DFT results

Crystal; Symmetry; Case; Method; Remark; Result; observed
monoclinic PbAgCl₃; Pm, monoclinic; -; HSEsol; -; highest zone-center phonon frequency of the computed cell 231.8 1/cm; -
tetragonal Al₂InBN₄; P4̄2m, tetragonal; +2% isotropic strain within the (001) plane; HSE06; -; theoretical band gap 3.08 eV; -
Si5Ge3Sn2; R3m; at 4 GPa; GGA-PBEsol; -; density of electronic states g(E) within roughly 0.2 eV on either side of the Fermi level 0.090 states/eV per atom; -
monoclinic ordered Fr₂Se₀.₅S₂.₅; Cm, monoclinic; -; PBEsol+SOC; -; theoretical lowest direct bandgap 1.218 eV; -
rhombohedral CuSiSbS; R3m, rhombohedral; -; B3PW91; -; theoretical lowest direct bandgap 2.103 eV; -
tetragonal AlB₂N₃; I4̄m2, tetragonal; +1.5% isotropic strain within the (110) plane; SevenNet-0 (machine-learned potential); -; V/N 7.5 Å³ per atom; -
CsCl-type AlSc; -; -; r²SCAN; -; V/N 19.2 Å³ per atom; -
Ga2BN2P; Imm2; -1% uniaxial strain along [001]; GGA-PBEsol; -; "elastic strain energy 0.867 meV atom⁻¹; σ_uniaxial (tensile > 0) -2.317 GPa"; -
tetragonal AlHg₂AgO₄; I4̄2m, tetragonal; -; LDA; -; min. optical phonon freq. at Γ (imag. as negative) -39.72 1/cm; -
tetragonal Al₄Pd₅Zn; P4/mmm, tetragonal; -; r²SCAN; -; intrinsic resistivity at 300 K 8.9 μΩ·cm; -
orthorhombic WTiGe₂Si₂; F222, orthorhombic; -; r²SCAN; -; "density 8.206 g/cm³; mean NN distance 2.530 Å; lattice constant a 4.787 Å; unit-cell parameter b 8.557 Å; c-axis length 8.559 Å; W-site bond length averaged over the 10 nearest neighbours 2.723 Å"; -
hexagonal VZrTa₄N₆; P6̄, hexagonal; -; GGA-PBEsol; -; "density of electronic states g(E) within roughly 0.4 eV on either side of the Fermi level 0.166 states/eV per atom; Voigt–Reuss–Hill shear modulus 181.1 GPa; aggregate Young's modulus Y (VRH) 452.4 GPa; C11 521.3 GPa; C12 215.9 GPa; C13 145.3 GPa"; -
tetragonal Tl₂Zn; I4/mcm, tetragonal; -; GGA-PBEsol; -; "density 11.00 g/cm³; mean NN distance 2.938 Å; lattice constant a 7.311 Å; c-axis length 5.355 Å; Tl-site bond length averaged over the 15 nearest neighbours 3.454 Å"; -
tetragonal In₂MgGeN₄; I4̄2m, tetragonal; -; LDA; -; V/N 13.3 Å³ per atom; -
tetragonal ordered LiCl₀.₅Br₀.₅; P4̄m2, tetragonal; P = 0.5 GPa; r²SCAN; -; V/N 22.2 Å³ per atom; -
orthorhombic ordered Cs₀.₇₅Rb₀.₂₅Cl; Cmmm, orthorhombic; -; HSE06+BSE; -; "Eb (lowest direct exciton) 1.042 eV; optical gap (lowest bright exciton) 5.085 eV; index of refraction at 589 nm (excitons included) 1.704"; -
alpha-FeSi₂; -; -; HISS; without LO-TO splitting; highest Γ-point phonon frequency 602 1/cm; -
orthorhombic CdHg₃Se₂Te₂; Pmm2, orthorhombic; -; Stillinger-Weber (force field); -; V/N 30.8 Å³ per atom; -
rock-salt SrO; -; -0.8% isotropic strain within the (001) plane; r²SCAN+D3(BJ)-ATM; -; V/N 16.8 Å³ per atom; unstrained SrO (Fm-3m): volume 14.99 Å³/atom (diffraction)
VRuCoSi3; R3m; -1% biaxial strain in the (0001) plane; HISS; -; "density of electronic states g(E) within roughly 0.2 eV on either side of the Fermi level 0.325 states/eV per atom; elastic strain energy 3.035 meV atom⁻¹; average in-plane normal stress (+ tensile, − compressive) -3.621 GPa"; -
Mg2AuCu; Fm-3m; -; GGA-PBEsol; -; "C44 64.63 GPa; directionally averaged bare plasma frequency 8.272 eV; direction-averaged ρλ 9.028 10⁻¹⁶ Ω m²; Poisson's ratio (Voigt–Reuss–Hill average) 0.332"; -
Ti2NbSn; Fm-3m; -; r²SCAN+D3(BJ); -; heat of formation -0.33 eV/atom; -
monoclinic AgKO₂; C2/c, monoclinic; +0.5% isotropic strain within the (001) plane; r²SCAN; -; "distance from K to its farthest first-shell neighbor 2.948 Å; out-of-plane strain normal to (001) -0.154 %"; -
Hg4C4PN7; P1; -; HSE06; doubtful: it includes the strain energy of another functional's geometry; mixing energy relative to HgCN₂ and HgCP₂ in the P21/c structure -48.83 meV atom⁻¹; -